CaTeF6 (Immm), on the lattice of SrTeF6 | HSE06 | theoretical lowest direct band-gap energy E_dir: 5.664 eV
Ta4AlSn (I422) | HSE06 | average volume per atom: 18.2 Å3/atom
C3BrN (P21/m) | vdW-DF-C09 | electron band mass: 0.86 m₀
YZnAl intermetallic (P63/mmc) | MS2 | theoretical band gap: 0.00 eV
In4Al2P3Sb2As (R3), under biaxial strain of -2.25% in the (10-10) plane | PET-OMat-S+D3(BJ) (machine-learned potential) | energy difference ΔE with respect to the unstrained lattice: 8.484 meV atom⁻¹ | direction-averaged in-plane stress σ_ip (positive for tension): -2.205 GPa
A15 V3Sn, [111] axis strained by -3.6%, remaining dimensions unchanged | PBEsol | electronic DOS in a window of about ±0.2 eV centered on the Fermi energy: 1.458 states/eV per atom | energy difference ΔE with respect to the unstrained lattice: 11.31 meV atom⁻¹ | uniaxial normal stress (compression negative): -7.734 GPa
cesium sodium osmium oxide CsNaOsO4 (I-4), under uniaxial strain of +1% in the [001] direction | r2SCAN | average volume per atom: 23.4 Å3/atom
HfZrCu2Ga2 intermetallic (P-6m2), under uniaxial strain of -1% in the [0001] direction | HSE06 | electronic DOS in a window of about ±0.4 eV centered on the Fermi energy: 0.514 states/eV per atom | energy difference ΔE with respect to the unstrained lattice: 0.682 meV atom⁻¹ | uniaxial normal stress (compression negative): -0.907 GPa
Sr2PbO4 (I4/mmm) | SevenNet-0 (machine-learned potential) | average volume per atom: 16.8 Å3/atom [measured: Sr2PbO4 (Pbam): volume = 15.47 Å³/atom (diffraction)]
Hf3GeSn2 (P3m1) | MACE-MPA-0 (machine-learned potential) (remark: without LO-TO splitting) | highest phonon wavenumber at q = 0 (without LO–TO splitting): 230 cm-1
ordered Ga0.6Al0.4As (I-4m2), under biaxial strain of +2% in the (001) plane | r2SCAN | energy difference ΔE with respect to the unstrained lattice: 6.539 meV atom⁻¹ | direction-averaged in-plane stress σ_ip (positive for tension): 2.289 GPa
ScPd5Al4 intermetallic (P4/mmm) | HSE06 | average volume per atom: 14.9 Å3/atom
ZrTiTa2N4 (Pmm2), +2% biaxial strain in the (001) plane | LDA | electronic DOS in a window of about ±0.2 eV centered on the Fermi energy: 0.364 states/eV per atom
barium strontium zirconium oxide BaSrZr2O6 (Imm2), under uniaxial strain of +1% in the [100] direction | PET-MAD-S 1.6 (machine-learned potential) | average volume per atom: 14.5 Å3/atom
MnNi6Cu (P4/mmm) | LDA | electronic DOS in a window of about ±0.2 eV centered on the Fermi energy: 1.465 states/eV per atom | spin polarization P close to the Fermi level: -16.37 % | largest atomic spin magnetic moment: 2.868 Bohr magnetons
In4SiS3 (P2/c) | r2SCAN+D4 | E_f: -0.45 eV per atom
tin dioxide (P21/c) | r2SCAN | average volume per atom: 13.9 Å3/atom [measured: SnO2 (P42/mnm): volume = 11.92 Å³/atom (diffraction)]
sodium silver gold telluride Na2AgAuTe2 (Amm2) | PBEsol | E_f: -0.48 eV per atom
molybdenum cobalt silicide Mo2Co3Si4 (Imm2) | LAK | theoretical band gap: 0.00 eV
Pb3ZnSe2Te2 (Pmm2) | PBEsol | K_0: 38 GPa
SrCaTe4 (P4/nbm) | LDA | average volume per atom: 30.7 Å3/atom
Ge2Al2S5 (P-3m1), cell parameters taken from Ge2Ga2S5 | HSE03 (remark: doubtful: the gap is so narrow that the bands may be crossed or inverted) | theoretical lowest direct band-gap energy E_dir: 1.011 eV
ordered Hg0.5Zn0.5Te (P3m1) | LDA | E_f: -0.25 eV per atom
ZrSc2Pt3Hg3 intermetallic (Amm2) | HSE06 | electronic DOS in a window of about ±0.2 eV centered on the Fermi energy: 0.563 states/eV per atom